Calculated properties

Calculations on CuAgIn2Se2Te2 (No. 1) (sheared by +2.25% between the [010] and [100] axes) with r2SCAN yield an average nearest-neighbor distance of 2.549 Å, a minimum distance from In to its nearest neighbors of 2.632 Å and a longest In bond length in the first coordination shell of 2.828 Å. With r2SCAN, we obtain for TiPt2Ga (P63/mmc) a ΔHf of -0.90 eV atom⁻¹. With r2SCAN+D3(BJ), we obtain for rhombohedral KNbO3 (R3m) (+2% biaxial strain in the (11-20) plane) a V/N of 13.2 Å3/atom. Experimentally, unstrained KNbO3 (P4mm) has a volume of 12.98 Å³/atom (diffraction). With r2SCAN, we obtain for NaCaCdInBr6 (No. 146) a ΔHf of -1.59 eV atom⁻¹. With optB88-vdW, we obtain for AsTeCl (C2/m) a maximum zone-centre vibrational frequency of the computational cell of 230.1 cm⁻¹. Calculations on V2Ni3Pd (No. 25) with r2SCAN yield a DOS near EF (about ±0.4 eV) of 0.818 states/eV per atom and a maximum zone-centre vibrational frequency of the computational cell of 278.8 cm⁻¹. Calculations on Ag4AuSn (C2) (-2.4% uniaxial strain along [001]) with BEEF-vdW (remark: doubtful) yield a strain energy of 2.567 meV/atom. With PET-OMat-S (machine-learned potential), we obtain for Mo3Pt (P2/m) a ΔHf of -0.02 eV atom⁻¹. With LDA, we obtain for HfRh2Zn (No. 71) a DOS near EF (about ±0.4 eV) of 0.273 states/eV per atom. With OFR2, we obtain for Rb2CaCd2O4 (No. 12) a ΔHf of -1.56 eV atom⁻¹. Calculations on Cu3Zn2Al (No. 65) with HSE06 yield a ΔHf of -0.17 eV atom⁻¹. With HSE06, we obtain for InAl4P5 (I-4) a V/N of 21.4 Å3/atom. Calculations on Ga2Al2AsSb3 (No. 156) ((11-20) biaxial strain, ε = -1%) with PBEsol yield a lowest q = 0 optical phonon frequency ν_opt (minus sign if imaginary) of 36.76 cm⁻¹. Calculations on Ca4Sn2Se5S (No. 5) with PET-OMAD-S (machine-learned potential) yield a V/N of 25.4 Å3/atom. Calculations on Sn3ZnO4 (No. 38) with rVV10 yield a V/N of 18.4 Å3/atom. Calculations on CsRbH2Se2 (No. 1) with PBEsol yield an ε∞ (isotropic average) of 3.198 and a direction-averaged n(0) of 1.788. With r2SCAN, we obtain for Ag2CuBiO4 (P1) a ΔHf of -0.47 eV atom⁻¹. Calculations on VTiTaO6 (No. 102) with MACE-MPA-0 (machine-learned potential) (remark: without LO-TO splitting) yield an ω_max(Γ) of 789 cm⁻¹. Calculations on InGa2AlN2As2 (No. 6) (under 2 GPa) with r2SCAN yield a V/N of 17.0 Å3/atom. With PBEsol, we obtain for ordered CdS0.6Se0.4 (No. 119) ([001] axis strained by +2%, remaining dimensions unchanged) a strain energy of 2.214 meV/atom and a σ (uniaxial, tension positive) of 1.354 GPa. Calculations on HfRhBi (F-43m) with evGW0@r2SCAN yield a calculated bandgap energy of 0.53 eV. With HSE06, we obtain for MgY2Ni (Cmmm) a V/N of 23.6 Å3/atom. With r2SCAN, we obtain for TaNi3Al2 (No. 123) (with the lattice vectors of TaIr3Al2) an average nearest-neighbor distance of 2.619 Å and a mean distance between the Ni site and its first-shell neighbors of 2.781 Å. With PBEsol, we obtain for LiScC (F-43m) (remark: doubtful) an ε∞ (isotropic average) of 11.52 and a direction-averaged n(0) of 3.394.